Task: estimate the r2SCAN+U result for Li9Ni4Ti3O16 in R3m.
Answer: calculated band gap 0.00 eV

Task: estimate the HSE06 result for Pb3SnTe4 in P4/mmm.
Answer: calculated band gap 0.71 eV

Q: What does HSE06 give for hafnium oxide (HfO₂) in C2/c, no. 15?
A: The calculated band gap is 5.86 eV.
Experimentally, HfO2 (phase not stated) has a band gap of 6.0 eV (gate oxide).

Q: What does HSEsol give for CuBS₂ in Pna2₁, no. 33?
A: The calculated band gap is 3.30 eV.
As measured, CuBS2 (I-42d) has an optical gap of 3.61 eV (at an unstated temperature, by diffuse reflectance, on a powder).